crystal, space group, expt., functional, αa (300 K) [×10⁻⁶ K⁻¹], axial thermal expansivity (1/b)(db/dT) at 300 K [×10⁻⁶ K⁻¹], linear thermal expansion coefficient along the c axis at 300 K [×10⁻⁶ K⁻¹]
MoNi3, Pmmn, -, DFT-r2SCAN, 8.2, 11.3, 6.7
Bi2Ge3O9, P6_3/m, -, DFT-r2SCAN, 8.0, 8.0, -2.5
MnCoGe, Pnma, -, DFT-r2SCAN, 16.0, 13.4, 8.0
NbNiB2, Pnma, -, DFT-r2SCAN, 9.1, 3.2, 7.2
wurtzite InSb, P63mc, "InSb (F-43m): linear thermal expansion coefficient = 5.04 10⁻⁶/K (300 K, handbook value); InSb (sphalerite, F-43m): linear thermal expansion coefficient = 5.1 10⁻⁶/K (298 K)", r2SCAN+rVV10, 4.8, 4.8, 5.4
SrAu2O4, I4_1/a, -, DFT-r2SCAN, 10.3, 10.3, 5.3
FeCo3, P4/mmm, -, DFT-r2SCAN, 8.9, 8.9, 6.8
Cd3Te2S, P3m1, -, r2SCAN+rVV10, 5.4, 5.4, 1.5
CaRh2Ge2, I4/mmm, -, DFT-r2SCAN, 9.8, 9.8, 11.9
Gd3GaO6, Cmc2_1, "linear thermal expansion coefficient = 9.76 10⁻⁶/K (polycrystal, 298 to 1273 K, high-temperature X-ray diffraction)", DFT-r2SCAN, 8.9, 9.3, 6.5
BiInO3, Pnma, -, DFT-r2SCAN, 0.0, 11.5, 11.6
BaNi4O8, R-3m, -, r2SCAN+U, 5.3, 5.3, 7.3